Calculated properties

FeLaSi [P4/nmm], uniaxial [001] strain of -4.5%, laterally clamped
functional: SevenNet-0 (machine-learned potential)
remark: without LO-TO splitting
highest phonon wavenumber at q = 0 (without LO–TO splitting): 389 1/cm

ordered In₀.₅Ga₀.₅Sb [P3m1]
functional: DFT (PBEsol)
remark: without LO-TO splitting
highest phonon wavenumber at q = 0 (without LO–TO splitting): 205 1/cm

ordered Zr₀.₅Ti₀.₅O₂ [Cmmm], -0.75% strain applied along the [001] axis
functional: rigid-ion Morse (force field)
remark: without LO-TO splitting
highest phonon wavenumber at q = 0 (without LO–TO splitting): 912 1/cm
experiment: unstrained Zr0.5Ti0.5O2 (zirconium titanate, Zr/Ti disordered, Pbcn): highest zone-centre phonon 790 cm⁻¹ (powder, Raman spectroscopy)

hexagonal close-packed Ti
functional: GFN1-xTB (tight binding)
remark: without LO-TO splitting
highest phonon wavenumber at q = 0 (without LO–TO splitting): 307 1/cm